First-principles data

Task: estimate the GGA-PBEsol result for CaGaGeH [#156].
Answer: atomic volume 17.0 A^3/atom
When CaGaGeH (P3m1) is measured, the volume is 17.90 Å³/atom (diffraction).

Task: estimate the GGA-PBE result for Zn₄SeO₃ [#215].
Answer: atomic volume 14.6 A^3/atom

Q: What does revPBE give for rock salt YS?
A: The density of states N(E) averaged over approximately E_F ± 0.2 eV is 0.426 states/eV per atom and the mean Fermi speed is 9.261 10⁵ m/s.

Q: What does GGA-PBEsol give for Al3Ag [P4/mmm]?
A: The formation enthalpy is -0.03 eV atom⁻¹.

Q: What does GGA-PBEsol give for InAl₂P₂As [#119]?
A: The lowest zone-center optical phonon frequency (negative if imaginary) is 78.48 cm-1, the orientation-averaged phonon thermal conductivity at room temperature is 25.06 W/mK, the lattice thermal conductivity perpendicular to the c axis at room temperature is 29.14 W/mK and the average lattice thermal conductivity of the isotopically pure crystal at room temperature is 25.12 W/mK.

Q: What does PBE0@PBE give for KYS2 [R-3m]?
A: The computed minimum vertical band gap is 4.851 eV.

Task: estimate the r²SCAN result for delafossite YCuO₂ [#166] (remark: doubtful).
Answer: m_h* (harmonic average over directions) 4.355 m_0

Q: What does GGA-PBEsol give for wurtzite SiC (pressurized to 4 GPa)?
A: The Voigt–Reuss–Hill shear modulus is 187.4 GPa, the Young's modulus E in the Hill approximation is 445.4 GPa, the stiffness matrix element C11 is 524.8 GPa, the stiffness matrix element C12 is 125.5 GPa and the stiffness matrix element C13 is 68.74 GPa.
In experiments on SiC (phase not stated) at ambient pressure, the shear modulus is 181 GPa (sublimed, 3.157 g/cm3) and the Young's modulus is 410 GPa (ceramic, sintered).

Task: estimate the HSE06@PBE result for MgSnN2 [R-3m].
Answer: computed E_gap 3.00 eV
As measured, MgSnN2 (alloy, Fm-3m) has a band gap of 2.3 eV.

Task: estimate the PBE0@PBE result for the sodium magnesium arsenide NaMgAs [#129].
Answer: computed E_gap 2.31 eV

Task: estimate the GGA-PBEsol result for α-LiFeO2-type LiInO₂ (+2% biaxial strain parallel to (001)).
Answer: lowest zone-center optical phonon frequency (negative if imaginary) 137.9 cm-1

Q: What does GGA-PBEsol give for the calcium nickel silicide CaNi₂Si₂ [#139]?
A: The basal-plane ρ_e-ph at room temperature is 13.06 μΩ·cm, the phonon-limited electrical resistivity ρ_c at room temperature is 11.66 μΩ·cm, the λ_e-ph is 0.313 and the electronic mean free path ℓ at room temperature is 8.253 nm.